Computed values

MACE-MPA-0 (machine-learned potential) run on orthorhombic HfN3VZr (Imm2) (remark: without LO-TO splitting) finished: highest optical phonon frequency at Γ = 750 cm⁻¹
PBE+D3(BJ) run on WMo3S8 (Imm2), -0.5% biaxial strain in the (010) plane finished: maximum distance from S to its first-shell neighbors = 2.402 Å, perpendicular strain ε⊥ along the (010) normal = 0.170 %
GGA-PBE run on MoReS4, sheet finished: density of states N(E) averaged over approximately EF ± 0.2 eV = 0.552 states/eV per atom
PET-OMat-S (machine-learned potential) run on cubic CRu3Zr (Pm-3m), at 6 GPa finished: lowest q = 0 optical phonon frequency ν_opt (minus sign if imaginary) = 163.7 cm⁻¹
r²SCAN run on hexagonal Al3C3Sc (P63/mmc), +2.25% biaxial strain in the (0001) plane, other dimensions held finished: lowest q = 0 optical phonon frequency ν_opt (minus sign if imaginary) = -57.25 cm⁻¹
PET-OMat-S (machine-learned potential) run on orthorhombic FeNi4Pt2Ti (Pmmm) (remark: without LO-TO splitting) finished: highest optical phonon frequency at Γ = 267 cm⁻¹
GGA-PBE run on HgZn2Sn (F-43m), at 3 GPa finished: atomic volume = 19.8 Å^3/atom
GGA-PBEsol run on tetragonal CGeSi2 (P-4m2), -0.8% uniaxial strain along [110] finished: density of states N(E) averaged over approximately EF ± 0.2 eV = 0.223 states/eV per atom, mean Fermi velocity ⟨vF⟩ = 5.337 10⁵ m/s
r²SCAN run on Ni3Au (Pm-3m) finished: atomic volume = 12.3 Å^3/atom
GGA-PBE run on fluorite O2Zr finished: electron effective mass m* = 0.79 m₀
AM05 run on TaN (P63/mmc), -4.5% biaxial strain in the (0001) plane finished: atomic volume = 9.8 Å^3/atom; vs experiment: unstrained TaN (P63/mmc): volume 9.89 Å³/atom (diffraction)
GGA-PBEsol run on SmLaRh2Cu2 (Imm2) finished: density of states N(E) averaged over approximately EF ± 0.2 eV = 1.925 states/eV per atom, spin polarisation near the Fermi level = 72.67 %, largest single-site spin moment (m_max) = 5.406 μB
GGA-PBEsol run on cubic FeNi (Pm-3m) finished: theoretical density = 8.604 g/cm³, average nearest-neighbor distance ⟨dNN⟩ = 2.431 Å, lattice constant a = 2.807 Å, ⟨dNN⟩ (Ni site, 8-fold coordination) = 2.431 Å; vs experiment: FeNi (tetrataenite, P4/mmm): density 8.28 g/cm³
LDA run on TiO2-II (Pbcn) finished: theoretical lowest direct bandgap = 2.704 eV; vs experiment: TiO2 (anatase, I41/amd): smallest direct gap 3.5 eV
PBEsol+U run on CdCr2S4 thiospinel, no spin (remark: doubtful: it includes the strain energy of another functional's geometry) finished: energy relative to the FM-initialized state = 2568 meV per Cr atom
optB88-vdW run on orthorhombic MnNi (Amm2), +3% uniaxial strain along [010], other dimensions held finished: net magnetization = 0.00 Bohr magnetons per atom